Computed values

| Formula | Space group | Case | Theory | Remark | Result | measured |
|---|---|---|---|---|---|---|
| CsCl-type rubidium iodide | - | at 1 GPa | GGA-PBE | - | bulk modulus B$_0$ 16 GPa | RbI (Pm-3m): bulk modulus 13.7 GPa (extrapolated to zero pressure, where this structure is unstable, at 300 K, by x-ray diffraction under compression, on a polycrystal) |
| AlScN$_2$ | Pm | - | PET-OMat-S (machine-learned potential) | - | mean atomic volume 10.0 Å^3/atom | - |
| gallium bismide | F$\bar{4}$3m | constrained to the GaSb lattice | GGA-PBEsol | - | Hill shear modulus 21.89 GPa; VRH Young's modulus 59.17 GPa; elastic modulus C$_{11}$ 85.40 GPa; elastic modulus C$_{12}$ 57.18 GPa; elastic modulus C$_{44}$ 29.37 GPa; ν$_{VRH}$ 0.352 | - |
| CoAg$_2$GeO$_4$ | P$\bar{3}$m1 | - | PBE+D3(BJ) | - | density of electronic states g(E) within roughly 0.2 eV on either side of the Fermi level 0.305 states/eV per atom; Hill shear modulus 28.27 GPa; VRH Young's modulus 74.91 GPa; elastic modulus C$_{11}$ 261.4 GPa; elastic modulus C$_{12}$ 75.05 GPa; elastic modulus C$_{13}$ 28.93 GPa | - |
| dimagnesium silicate | Fd$\bar{3}$m | - | PET-OMAD-S+D3(BJ) (machine-learned potential) | - | mean atomic volume 9.3 Å^3/atom | volume 9.36 Å³/atom (diffraction) |
| zirconium(IV) telluride | P$\bar{3}$m1 | (0001) biaxial strain, ε$_∥$ = +3%, ε$_⊥$ = 0 | rev-vdW-DF2 | - | calculated band-gap energy 0.00 eV | - |
| Zr2NCl | P-6m2 | on the lattice of Ti2NCl | r2SCAN meta-GGA | - | calculated band-gap energy 0.00 eV | - |
| face-centered cubic cobalt metal | - | - | revPBE | - | mean atomic volume 11.1 Å^3/atom | volume 11.17 Å³/atom (diffraction) |
| tantalum(V) oxide | Pmmn | (010) biaxial strain, ε$_∥$ = -1.5%, ε$_⊥$ = 0 | GGA-PBE | - | m$_h$* (harmonic average over directions) 2.148 m_e; E(ε) − E(0) 10.21 meV atom⁻¹; ⟨σ$_∥$⟩ (tension positive) -8.072 GPa | - |
| LiF | Fm-3m | - | rSCAN | - | calculated band-gap energy 10.39 eV | band gap 13.6 eV (direct, at zone centre) |
| ZrSi$_3$ | I4/mmm | constrained to the ZrGa$_3$ lattice | GGA-PBEsol | - | density of electronic states g(E) within roughly 0.2 eV on either side of the Fermi level 0.532 states/eV per atom; average v$_F$ 5.297 10⁵ m/s | - |
| InCu3O2 | R-3m | +3.6% biaxial strain in the (0001) plane, other dimensions held | r2SCAN meta-GGA | doubtful | density of electronic states g(E) within roughly 0.2 eV on either side of the Fermi level 0.021 states/eV per atom | - |
| SbSe$_3$ | P4/mmm | - | PET-OMAD-S (machine-learned potential) | - | formation enthalpy 0.09 eV/atom | - |
| SnVS$_4$ | C2/m | - | HSE06 hybrid DFT | - | maximum local spin moment 1.187 μB | - |
| GaIn$_2$Se$_2$S | Cm | (100)-plane biaxial strain: +0.8% | PBE+D3(BJ) | - | calculated band-gap energy 0.61 eV | - |
| AlW$_4$Nb$_2$Ta | P4/mmm | (110)-plane biaxial strain: +1.2% | GGA-PBE | - | mean atomic volume 17.0 Å^3/atom | - |
| ZrHfS$_2$Se$_2$ | C2 | C2-ordered, unlike-pair fraction 67% | GGA-PBEsol | - | mean atomic volume 30.0 Å^3/atom | - |
| AlInN$_2$ | P3m1 | (0001)-plane biaxial strain: +0.5% | PBE0 | - | calculated band-gap energy 2.62 eV | Al0.5In0.5N (alloy, wurtzite, P63mc): optical gap 2.56 eV (film, sputtered on sapphire, degenerate n-type 10^20-10^21 cm-3, Burstein-Moss shifted) |
| AlInO$_3$ | P6$_3$/mmc | (0001)-plane biaxial strain: -0.75% | PET-OMAD-S (machine-learned potential) | - | mean atomic volume 10.8 Å^3/atom | - |
| rutile-type ferrous fluoride | - | - | GGA-PBEsol | without LO-TO splitting | highest phonon wavenumber at q = 0 (without LO–TO splitting) 482 1/cm | highest zone-centre phonon 494 cm⁻¹ (Raman) |
| InZr$_2$S$_3$ | P$\bar{3}$m1 | - | GGA-PBEsol | - | density of electronic states g(E) within roughly 0.2 eV on either side of the Fermi level 0.494 states/eV per atom | - |
| MnMg$_4$O$_5$ | I4/mmm | (001)-plane biaxial strain: +2% | rigid-ion Morse (force field) | - | E(ε) − E(0) 6.857 meV atom⁻¹; ⟨σ$_∥$⟩ (tension positive) 5.331 GPa | - |
| TaBe$_2$ | Fd$\bar{3}$m | at 9 GPa | r2SCAN meta-GGA | - | calculated band-gap energy 0.00 eV | - |
| MoWS$_3$Se | P3m1 | (0001)-plane biaxial strain: -0.8% | PET-OMat-S+D3(BJ) (machine-learned potential) | - | E(ε) − E(0) 1.866 meV atom⁻¹; ⟨σ$_∥$⟩ (tension positive) -2.102 GPa | - |
| InBiS2 | P-6m2 | - | GGA-PBE | - | mean atomic volume 30.6 Å^3/atom | - |
| ordered Ba0.5Ca0.5TiO3 | P4/mmm, #123 | - | GGA-PBE | - | formation enthalpy -3.08 eV/atom | - |
| barium trisulfide | P$\bar{4}$2$_1$m | - | GGA-PBEsol | - | a 6.825 Å; c 4.124 Å; density ρ 4.037 g/cm3; mean nearest-neighbor separation 2.358 Å | a = 6.871, c = 4.168 Å (single crystal, X-ray diffraction), density 3.94 g/cm³ (single crystal, X-ray density, X-ray diffraction) |
| H$_2$FeO$_2$ | - | isolated sheet, biaxial in-plane strain ε = -0.5% | GGA-PBEsol | - | maximum local spin moment 3.605 μB; E(ε) − E(0) 0.328 meV atom⁻¹; average in-plane stress (tensile positive) -0.321 N/m | - |
| AlGa$_7$Sb$_8$ | Pmm2 | (001)-plane biaxial strain: -2.4% | r2SCAN meta-GGA | - | calculated band-gap energy 0.68 eV | - |
| CdRb$_2$Se$_2$O$_6$ | R$\bar{3}$m | - | PBE+D3(BJ) | - | calculated direct gap E$_g$,dir 4.308 eV | band gap 4.75 eV (powder, UV-vis diffuse reflectance) |
| SrSiSb | R3 | - | GGA-PBEsol | - | density of electronic states g(E) within roughly 0.4 eV on either side of the Fermi level 0.442 states/eV per atom | - |
| TiTaWMo | Cmm2 | - | PW91 | - | density of electronic states g(E) within roughly 0.2 eV on either side of the Fermi level 1.024 states/eV per atom | - |